Calculations on Cd2LaMg in Fm-3m with r2SCAN+SOC yield a formation energy of -0.38 eV/atom. With HISS+SOC, we obtain for Ga4AlSb4As in I-4m2 a volume of 27.2 Å³/atom. With r²SCAN, we obtain for AgNaCl6 in R-3 (remark: doubtful) a hole mass (harmonic mean over directions) of 3.475 m_e. With HSE06, we obtain for ZnRu2P in P4/mmm a density of states within about 0.2 eV of the Fermi level of 0.250 states/eV per atom and a mean Fermi velocity of 7.399 10⁵ m/s. With r²SCAN, we obtain for CdMnTe2 in Pmm2 (on the lattice of CdZnTe2) a lowest optical phonon at the zone centre (negative if imaginary) of 23.73 cm⁻¹. Calculations on HgNaKF6 in P312 with r2SCAN+SOC yield a formation energy of -1.90 eV/atom. With PET-OMAD-S (machine-learned potential), we obtain for VTa2B4 in Immm a lowest optical phonon at the zone centre (negative if imaginary) of 146.0 cm⁻¹. Calculations on Zr2VCN2 in Imm2 with PET-OMAD-S (machine-learned potential) yield a volume of 11.0 Å³/atom. With r²SCAN, we obtain for La2O2BrI in P4mm a volume of 25.2 Å³/atom. Calculations on InGe2Te3 in P-3m1 with PET-MAD-S 1.6 (machine-learned potential) yield an elastic constant C44 of 37.61 GPa, a Poisson's ratio (Hill average) of 0.240, a longitudinal speed of sound in a polycrystal of 3.562 km/s, a transverse speed of sound in a polycrystal of 2.083 km/s and an elastic Debye temperature of 226.9 K. With PBEsol, we obtain for silver aluminum sulfide (AgAlS2) in P4_2/m (on the lattice of AgAlSe2) (remark: without LO-TO splitting) a highest zone-center phonon frequency of 487 cm-1. With r²SCAN, we obtain for CaRhSiN in P4/nmm a formation energy of -1.19 eV/atom. Calculations on PtRh2Ir in I-4m2 with WC yield a density of states within about 0.2 eV of the Fermi level of 1.324 states/eV per atom and a mean Fermi velocity of 4.148 10⁵ m/s. With LDA, we obtain for CuAl2Se3I in Cm (at 4 GPa) a volume of 22.5 Å³/atom. Calculations on GaSF in R3m (at 6 GPa) with CHGNet 0.3.0+D3(BJ) (machine-learned potential) (remark: without LO-TO splitting) yield a highest zone-center phonon frequency of 626 cm-1. With HSE06, we obtain for GaSrN in P4/nmm (-1% uniaxial strain along [100]) a density of states within about 0.2 eV of the Fermi level of 0.149 states/eV per atom, an energy relative to the unstrained cell of 0.632 meV/atom and a uniaxial stress, positive in tension of -1.090 GPa. With MACE-MPA-0 (machine-learned potential), we obtain for ordered Cs0.25Rb0.75O in C2 a shear modulus (Hill average) of 8.83 GPa, a Young's modulus (Hill average) of 23.46 GPa, a highest zone-centre vibration of the computed cell of 767.3 cm⁻¹, an energy of mixing from CsO and RbO in the Cmce structure of 8.485 meV/atom, a Poisson's ratio (Hill average) of 0.329 and a longitudinal speed of sound in a polycrystal of 3.019 km/s. With r²SCAN, we obtain for B3 beryllium sulfide (+1% biaxial strain in the (110) plane) a lowest optical phonon at the zone centre (negative if imaginary) of 536.8 cm⁻¹, a mean lattice thermal conductivity at 300 K of 136.5 W/(m K) and a mean lattice thermal conductivity at 300 K with a single isotope of each element of 147.2 W/(m K). Calculations on Cd2HgSe3 in Cc with optPBE-vdW (remark: without LO-TO splitting) yield a highest zone-center phonon frequency of 177 cm-1. Calculations on Zn4FeMn in P4/mmm (+1.6% uniaxial strain along [100], other dimensions held) with HISS yield a density of states within about 0.2 eV of the Fermi level of 0.215 states/eV per atom, a spin polarisation near the Fermi level of -12.67 %, a largest spin moment on one atom of 4.359 μB, an energy relative to the unstrained cell of 2.145 meV/atom and a uniaxial stress, positive in tension of 2.708 GPa. Calculations on ordered Nb2In0.5Ga0.5 in C2/m with PBEsol yield a volume of 17.7 Å³/atom. With r²SCAN, we obtain for HgCd2MgS4 in Amm2 (remark: doubtful) a mean lattice thermal conductivity at 300 K of 2.376 W/(m K) and a mean lattice thermal conductivity at 300 K with a single isotope of each element of 2.414 W/(m K). Calculations on Cu2MgCa3 in P4/mmm with PET-OMat-S (machine-learned potential) yield a highest zone-centre vibration of the computed cell of 200.0 cm⁻¹. With PBEsol, we obtain for MgCu3B in P63/mmc a density of states within about 0.2 eV of the Fermi level of 0.206 states/eV per atom, a shear modulus (Hill average) of 63.81 GPa, a Young's modulus (Hill average) of 164.7 GPa, an elastic constant C11 of 203.6 GPa, an elastic constant C12 of 98.25 GPa and an elastic constant C13 of 92.94 GPa. Calculations on AgInTe2 in R-3m with PET-OMAD-S (machine-learned potential) (remark: without LO-TO splitting) yield a highest zone-center phonon frequency of 124 cm-1. In the lab, AgInTe2 (I-42d) shows a highest zone-centre phonon of 168 cm⁻¹ (far-infrared reflectivity). With PBEsol, we obtain for Ta2Ti2CN3 in P3m1 (on the lattice of Ta2W2CN3) a calculated band gap of 0.00 eV. With LDA, we obtain for GaAl2B2P5 in Cm a calculated band gap of 0.29 eV. Calculations on ZrS2 in P63mc with HSE06+D3 yield a calculated band gap of 1.90 eV. Experiment gives ZrS2 (1T, P-3m1) a band gap of 1.7 eV. With PBEsol, we obtain for ordered Mg0.5Zn0.5O in P-6m2 (+1% biaxial strain in the (10-10) plane) a volume of 11.3 Å³/atom. With rVV10, we obtain for xenon (Xe) in P6_3/mmc (at 4.5 GPa) a calculated band gap of 6.16 eV. In experiments on Xe (solid, Fm-3m) at ambient pressure, the band gap is 9.27 eV. Calculations on ScK2CsP2O8 in P-3m1 with r²SCAN (remark: without LO-TO splitting) yield a highest zone-center phonon frequency of 1161 cm-1. Calculations on 3R-niobium disulfide (+2.25% shear strain between [11-20] and [1-100]) with HSE06+D3(BJ) yield a density of states within about 0.2 eV of the Fermi level of 0.697 states/eV per atom, a mean Fermi velocity of 2.998 10⁵ m/s, an energy relative to the unstrained cell of 1.942 meV/atom and a shear stress of 1.565 GPa.